Compound  Space group  Case  observed  Theory  Remark  Result
VPt  P4/mmm, no. 123  under biaxial strain of +1.5% in the (100) plane  -  SCAN  -  electronic DOS in a window of about ±0.2 eV centered on the Fermi energy 0.577 states/eV per atom; average band velocity magnitude at EF 5.239 10⁵ m/s; ΔE vs. the undeformed cell 11.39 meV/atom; half-trace of the in-plane stress tensor (compression negative) 9.137 GPa
HgCd3STe3  R3m  -  -  DFT (r2SCAN)  -  a-axis lattice constant 4.524 Å; unit cell dimension c 44.28 Å; mass density 6.047 g cm⁻³; ⟨dNN⟩ 2.728 Å
PtAl₃  Cmcm, no. 63  -  -  BEEF-vdW  -  theoretical band gap 0.0 eV
Sn₃Si₁₁  I4̄m2, no. 119  -  -  PET-OMat-S (machine-learned potential)  -  Voigt–Reuss–Hill shear modulus 43.68 GPa; VRH Young's modulus 108.9 GPa; C11 134.5 GPa; C12 30.00 GPa; C13 51.05 GPa; C33 111.9 GPa
Cs₃Au₂I  P4/mmm, no. 123  -  -  DFT (PBEsol)  -  bulk modulus 14 GPa
W₃Mo₃SnGe  R3, no. 146  -  -  hybrid DFT (HSE06)  -  electronic DOS in a window of about ±0.2 eV centered on the Fermi energy 0.407 states/eV per atom
Ga₂Te₅  I4/m, no. 87  -  Ga2Te5 (I4/m): smallest direct gap = 1.36 eV (film, optical absorption corrected for scattering)  DD-RSH-CAM  -  theoretical band gap 1.7 eV
Fr₂CuAgTiS₄  C222, no. 21  uniaxially strained by +1% along [010]  -  hybrid DFT (HSE06)  -  theoretical band gap 2.5 eV
Cu2CdSiSe2Te2  C2  -  -  DFT (LDA)  -  lowest zone-center optical phonon frequency (negative if imaginary) 46.70 cm⁻¹
ZrTiGe₂O₈  Immm, no. 71  5 GPa  -  hybrid DFT (HSE06)  without LO-TO splitting  maximum zone-center phonon frequency (no LO-TO splitting) 868 cm⁻¹
PbZn3S4  P-43m  -  -  MACE-MPA-0 (machine-learned potential)  without LO-TO splitting  maximum zone-center phonon frequency (no LO-TO splitting) 282 cm⁻¹
Ga₂SeSTe  Cc, no. 9  -  -  PET-OMAD-S (machine-learned potential)  -  Voigt–Reuss–Hill shear modulus 18.30 GPa; VRH Young's modulus 43.37 GPa; ω_max(Γ) of the simulation cell 345.3 cm⁻¹; Ga₂Se₂Te–Ga₂S₂Te mixing energy (I41md endmembers as reference) -0.087 meV/atom; Poisson's ratio (Hill) 0.185; polycrystalline P-wave velocity 3.169 km/s